- WNiSr2S6 (space group Fm-3m): DFT-PBE volume 21.0 Å³/atom
- Sn2Si3Ge5 (space group C2), -2% axial strain in the [100] direction: GFN1-xTB (tight binding) volume 24.5 Å³/atom
- ZrO2 (space group P42/nmc): DFT-PBEsol volume 11.1 Å³/atom [expt.: volume = 11.13 Å³/atom (diffraction)]
- YAlN2 (space group P3m1): RPBE volume 14.7 Å³/atom
- Ni2Pt2MoSi4 (space group P3m1): MACE-MPA-0 (machine-learned potential) volume 15.1 Å³/atom
- TiHfPb2O6 (space group I4mm), (100) plane strained biaxially by -2%: PET-OMAD-S+D3(BJ) (machine-learned potential) volume 12.5 Å³/atom
- TiZrGe2 (space group Pmmn), under 6 GPa: PET-OMat-S (machine-learned potential) volume 17.0 Å³/atom
- Sb4SeTe5 (space group P1), +2% biaxial strain in the (100) plane: PET-OMat-S+D3(BJ) (machine-learned potential) volume 31.7 Å³/atom